## SiO2 (I41/amd), -2.4% uniaxial strain along [100], other dimensions held
PBE results
remark: without LO-TO splitting
highest optical phonon frequency at Γ: 979 cm^-1
experiment: unstrained SiO2 (rutile (stishovite), P42/mnm): highest zone-centre phonon 967 cm⁻¹ (Raman scattering)